DFT results

Compound; Space group; System; Method; Remark; Result; experiment
(110)-oriented chalcopyrite SnCdAs2 surface; I-42d; 4.3 Å film; PBE+D3; -; conduction band minimum below the vacuum level 4.04 eV; SnCdAs2 (I-42d): electron affinity 4.9 eV
r-BN; R3m; sheet, 5 layers; TPSS; -; calculated lowest direct band-gap energy E_dir 4.247 eV; BN (hexagonal (layered), P63/mmc): smallest direct gap 6.42 eV (film, 300 K, photocurrent excitation spectroscopy)
AlInS3; Cm; sheet, 1 layer; PBEsol+D3(BJ); doubtful; ionisation energy 6.49 eV; -
WNbSi4; Cmmm; neutral Si vacancy (next to 3 Nb, 5 Si and 2 W), 36-atom cell; r2SCAN meta-GGA; -; density of states N(E) averaged over approximately E_F ± 0.4 eV 0.325 states/eV per atom; -
VBiP2Br2; Pm; sheet, 1 layer; r2SCAN meta-GGA; doubtful: it includes the strain energy of another functional's geometry; E_f -0.29 eV atom⁻¹; -
(100)-oriented RuAsN surface; Pmn21; 8.5 Å film; LDA+SOC; -; calculated E_gap 0.00 eV; -
Sn3Ge2C3; Cmm2; -; DFT-LDA; -; mean atomic volume 17.7 A^3/atom; -
BiSb; R3m; (11-20) surface, 6.7 Å film; PBE0@PBE; -; calculated E_gap 1.07 eV; -
(11-20)-oriented CaKCO3F surface; P-6m2; 10.3 Å film; HSE06@PBE; -; calculated E_gap 5.65 eV; -
Au5Cd8; I-43m; neutral Cd vacancy (11-fold site), 26-atom cell; r2SCAN+D3(BJ); doubtful; density of states N(E) averaged over approximately E_F ± 0.4 eV 0.293 states/eV per atom; -
HgZnSe2; P3m1; (11-20) surface, 8.3 Å film; DFT (PBE); doubtful: it includes the strain energy of another functional's geometry; specific surface energy 0.10 J m-2; -
GaAl2In3S6; -; sheet; HSE06 hybrid DFT; doubtful; ionisation energy 7.30 eV; -
Rb2SiBrI5; I4mm; (100) surface, 3.9 Å film; DFT (PBEsol); -; conduction band minimum below the vacuum level 4.49 eV; -
AlInZnO4; Imma; -; MACE-MPA-0 (machine-learned potential); -; bulk modulus B 160 GPa; -
SnSSe; Cm; sheet, 2 layers; r2SCAN+D3(BJ); -; "average nearest-neighbor distance 2.615 angstrom; out-of-plane distance between the outermost atoms 9.406 angstrom; average interlayer distance d 6.165 angstrom"; -
PbSi2Ge3; P3m1; substitutional As on the Ge site (next to 1 Pb and 3 Si), under +0.75% of biaxial strain in the (0001) plane ({111} on the underlying cubic axes), 1 in 12; DFT (PBE); -; "a 4.157 angstrom; c lattice constant 10.32 angstrom; ⟨d⟩ from the doped site to its 4 NNs 2.632 angstrom; volumetric strain based on volume per atom 0.235 %"; -
(111)-oriented β-Pd3Mg surface; Pm-3m; 6.8 Å film; DFT-LDA; -; density of states N(E) averaged over approximately E_F ± 0.2 eV 1.132 states/eV per atom; -
AlMoB MAB phase; Cmcm; substitutional N on the B site, 1 in 10; r2SCAN meta-GGA; -; density of states N(E) averaged over approximately E_F ± 0.4 eV 0.236 states/eV per atom; -
(11-20)-oriented wurtzite CdS surface; P63mc; 8.3 Å film; DFT (PBEsol); -; conduction band minimum below the vacuum level 4.26 eV; CdS (P63mc): electron affinity 4.5 eV
(001)-oriented GaAu surface; Pnma; 9.4 Å film; PBEsol+D3; -; E_vac − E_F 4.29 eV; -
Al2Ru3Nb; Cmmm; neutral antisite Ru on the Nb sublattice, 24-atom cell, from the pure elements; DFT (PBEsol); -; ΔE_f 2.28 eV; -
HfZrO4; I41/a; (110) surface, 3.6 Å film; RPBE; -; calculated E_gap 3.79 eV; -
MnP-type PtSi; -; substitutional Ge on the Si site, 25% Ge; DFT-LDA; -; density of states N(E) averaged over approximately E_F ± 0.4 eV 0.249 states/eV per atom; -
NbTiCN; I-4m2; -; PBE+D2; -; density of states N(E) averaged over approximately E_F ± 0.4 eV 0.350 states/eV per atom; -